DFT results

Formula	Space group	System	observed	Functional	Result
Pt3S2Se4	C2/m, No. 12	(001) biaxial strain, ε = -0.8%	-	PBE+D3(BJ)	frequency of the lowest Γ-point optical mode (negative values denote imaginary frequencies) 95.62 cm^-1
half-Heusler ScNiBi	F-43m	-	-	DFT (r2SCAN)	formation enthalpy -0.71 eV per atom
TiSeTe	-	sheet	-	DFT (r2SCAN)	formation enthalpy -1.06 eV per atom
Al3In2BN6	P3m1, No. 156	-	-	DFT-PBE	lattice parameter a 3.193 Å; cell length c 15.78 Å; theoretical density 4.832 g/cm3; average distance from each atom to its closest neighbor 1.874 Å
ScAlO3	R3m	-	ScAlO3 (Pnma): volume = 9.30 Å³/atom (293 K, diffraction)	vdW-DF2	cell volume per atom 11.1 Å^3/atom
In3GaS4	P3m1	-	-	PBE+D3(BJ)	CBM effective mass 0.15 mₑ
fcc nickel	-	-	volume = 10.94 Å³/atom (293 K, diffraction)	SCAN	cell volume per atom 10.5 Å^3/atom
SnGe2O6	C222, No. 21	-	-	MACE-MPA-0 (machine-learned potential)	formation enthalpy -1.65 eV per atom
CdPtS2	P4/mmm, No. 123	-	-	MACE-MPA-0 (machine-learned potential)	G_VRH 30.26 GPa; VRH-averaged elastic modulus E 83.16 GPa; C11 147.0 GPa; C12 106.6 GPa; C13 69.26 GPa; C33 208.7 GPa
rock salt titanium nitride	Fm-3m, No. 225	lattice fixed to that of GaN	unstrained TiN (B1, Fm-3m): Debye temperature = 636 K (calorimetric, computed per mole of metal atoms only, low-temperature specific heat); unstrained TiN (Fm-3m): longitudinal speed of sound = 9.4 km/s (Brillouin scattering), transverse speed of sound = 5.72 km/s (Brillouin scattering)	PET-OMAD-S (machine-learned potential)	aggregate compressional wave velocity VP 9.437 km/s; shear sound speed (polycrystalline) 5.467 km/s; Debye temperature from elastic constants 855.7 K
Mn2SeTe	P3m1, No. 156	lattice fixed to that of Zn2SeTe	-	DFT-PBEsol	Fermi-surface average of vF 1.862 10⁵ m/s; largest atomic spin magnetic moment 4.053 μ_B
ZrTe2 (zirconium ditelluride)	-	sheet	-	DFT (r2SCAN)	density of states within about 0.2 eV of the Fermi energy 0.168 states/eV per atom